{"compound": "NbWZr2S8", "space_group": "#156", "system": "under an applied pressure of 1 GPa", "method": "HSE06+D3(BJ)", "volume [Å³ per atom]": 18.9}
{"compound": "magnesium oxide (MgO)", "space_group": "#160", "method": "PBEsol", "volume [Å³ per atom]": 11.9, "measured": "MgO (Fm-3m): volume 9.33 Å³/atom (298 K, diffraction)"}
{"compound": "Fe13Ga3", "space_group": "#38", "system": "under an applied pressure of 2.5 GPa", "method": "r2SCAN", "volume [Å³ per atom]": 11.9}
{"compound": "ordered VSe1.75S0.25", "space_group": "#156", "system": "antiferromagnetic order between adjacent (0001) planes", "method": "rVV10", "volume [Å³ per atom]": 20.5}
{"compound": "TaWAl10", "space_group": "P312", "method": "HSE06", "volume [Å³ per atom]": 15.6}
{"compound": "Cu2V2Se3S3", "space_group": "#6", "system": "[001] axis strained uniaxially by -1.5%", "method": "r2SCAN+D3(BJ)", "volume [Å³ per atom]": 17.7}
{"compound": "La2RhPdB2N2", "space_group": "#5", "method": "PBEsol", "remark": "doubtful: it relaxed to a cell whose proportions differ from the given one's by over 8%", "volume [Å³ per atom]": 13.9}
{"compound": "Ni2TlSe2", "space_group": "I4/mmm", "method": "PBEsol", "volume [Å³ per atom]": 19.1, "measured": "volume 20.04 Å³/atom (diffraction)"}
{"compound": "CuNb2Sb3", "space_group": "P-4m2", "method": "WC", "volume [Å³ per atom]": 19.3}
{"compound": "SnPb5Se5Te", "space_group": "P3m1", "method": "r2SCAN", "volume [Å³ per atom]": 30.0}
{"compound": "Ag2AsOF5", "space_group": "Imm2", "method": "SevenNet-l3i5 (machine-learned potential)", "volume [Å³ per atom]": 18.3}
{"compound": "TiWCo9Cu", "space_group": "#160", "method": "PBEsol", "volume [Å³ per atom]": 11.1}